First-principles data

formula; space group; case; method; remark; result; experimental value
AlGa₅P₄As₂; Cm, No. 8; (010) surface plane, 11.7 Å slab; optB88-vdW; -; CBM depth below vacuum 4.22 eV; -
ordered Ca₂AgIn₀.₅Ga₀.₅; R3̄m, No. 166; (112̄0) surface plane, 7.8 Å slab; DFT (r2SCAN); -; density of states within about 0.2 eV of the Fermi energy 0.703 states/eV per atom; -
ZrCuGe; I4/mmm; -; r2SCAN+SOC; -; formation energy -0.65 eV atom⁻¹; -
FeAsSe; P2₁/c, No. 14; (010) surface plane, 14.5 Å slab; hybrid DFT (HSE06); -; CBM depth below vacuum 4.41 eV; -
Ti₄CuGa₅ intermetallic; P4/m, No. 83; -; MS0; -; density of states within about 0.2 eV of the Fermi energy 0.571 states/eV per atom; -
ordered CdS₀.₈Te₀.₂; I4̄m2, No. 119; (100) surface plane, 8.5 Å slab; hybrid DFT (HSE06); -; valence band maximum below the vacuum level 5.72 eV; -
ordered Cu₂HgSiTe₂.₅S₁.₅; P1, No. 1; -; hybrid DFT (HSE06); -; formation energy -0.31 eV atom⁻¹; -
MoNiSrBaO₆; F4̄3m, No. 216; -; DFT (PBEsol); -; a-axis lattice constant 7.900 Å; -
Ti₃Sn intermetallic; I4/mmm, No. 139; -; DFT (PBEsol); -; calculated energy gap 0.00 eV; -
NiBi₄ intermetallic; P4/nbm, No. 125; (101) surface plane, 9.0 Å slab; DFT (PBEsol); -; work function 4.02 eV; -
Pd₄Au₃Sn intermetallic; I4/mmm, No. 139; -; rev-vdW-DF2; -; calculated energy gap 0.00 eV; -
PaCl4; I41/amd; (110) surface, 8.8 Å film; LDA+SOC; doubtful: it includes the strain energy of another functional's geometry; surface energy γ 0.37 J m-2; -
Y₃Pt₂Ni intermetallic; P4/mmm, No. 123; (101) surface plane, 13.0 Å slab; HISS; -; density of states within about 0.2 eV of the Fermi energy 0.486 states/eV per atom; -
ScAuIn; -; (11-20) film, about 9 Å thick, with Ga for the outermost In; OFR2; -; density of states within about 0.2 eV of the Fermi energy 0.963 states/eV per atom; -
antiperovskite AuRb₃O; Pm3̄m, No. 221; silver-on-gold substitution, on 1 of 7 sublattice sites; hybrid DFT (HSE06); doubtful: it includes the strain energy of another functional's geometry; ΔE_sub 0.72 eV; -
InAl5; P4/mmm; (110) surface, 4.2 Å film; HSE03; doubtful; density of states within about 0.2 eV of the Fermi energy 0.491 states/eV per atom; -
Co2Pt3Ni; P-3; neutral Co-on-Ni antisite, 36-atom cell; HSEsol; doubtful: the cells may be in different spin or electronic states, so their differences needn't come from the stated change; "density of states within about 0.4 eV of the Fermi energy 0.330 states/eV per atom; DOS spin polarization near EF -13.90 %; net spin magnetic moment per cell 38.89 μ_B; highest spin moment of any atom 2.304 μ_B"; -
Ag₃AsO₄; P1̄, No. 2; neutral arsenic self-interstitial, periodic cell with 32 atoms; hybrid DFT (HSE06); doubtful: a missing or small moment may come from starting with too little spin, or none; "calculated largest energy gap near the Fermi level 0.929 eV; calculated electronic gap between occupied and empty levels 0.000 eV"; undoped Ag3AsO4 (P-43n): band gap 1.55 eV (powder, diffuse reflectance)
Y₃Ir intermetallic; Pnma, No. 62; (100) surface plane, 3.6 Å slab; DFT (r2SCAN); -; surface energy γ 1.28 J m-2; -
Co₃Pt₄Ni intermetallic; I4/mmm, No. 139; (100) surface plane, 3.8 Å slab; DFT (PBEsol); -; work function 5.37 eV; -
lanthanum gold gallium antimonide La₂Au₄Ga₃Sb; P4̄m2, No. 115; -; DFT (r2SCAN); -; density of states within about 0.4 eV of the Fermi energy 0.457 states/eV per atom; -
CuC₂N₃; Cmcm, No. 63; germanium-on-nitrogen substitution (next to 1 C), on 1 of 24 sublattice sites; DFT (r2SCAN); -; "net spin magnetic moment per cell 1 μ_B; highest spin moment of any atom 0.096 μ_B"; -
NbMnFeAl intermetallic; F4̄3m, No. 216; -; DFT (PBEsol); -; bulk modulus K 216 GPa; -
TiSn2S6; R-3; -; PBEsol+DMFT; -; "maximum PM-phase persistent d-shell moment 0.000 μ_B; maximum short-time (τ = 0) d-shell moment 1.384 μ_B"; -